Ta2O5 (space group Cmmm), -0.8% uniaxial strain along [001] by PBE => lattice constant a 3.875 Å, lattice constant b 13.15 Å, lattice constant c 3.860 Å, density 7.462 g/cm³, mean distance to the nearest neighbour 1.945 Å, shortest distance from O to its first shell of neighbours 1.916 Å; vs experimental value: unstrained Ta2O5 (phase not stated): density = 8.2 g/cm³ (given as specific gravity)
boron nitride (BN) (space group F4̄3m) by optB88-vdW => volume 6.0 Å³/atom; vs experimental value: volume = 5.91 Å³/atom (diffraction)
InNi₂Sn (space group Fm3̄m), +1% biaxial strain in the (001) plane by PBE => theoretical band gap 0.00 eV
monoclinic hafnium oxide (space group P2₁/c) by RPBE (remark: doubtful: it includes the strain energy of another functional's geometry) => energy of formation -3.38 eV/atom; vs experimental value: formation enthalpy = -1144 kJ/mol (monoclinic)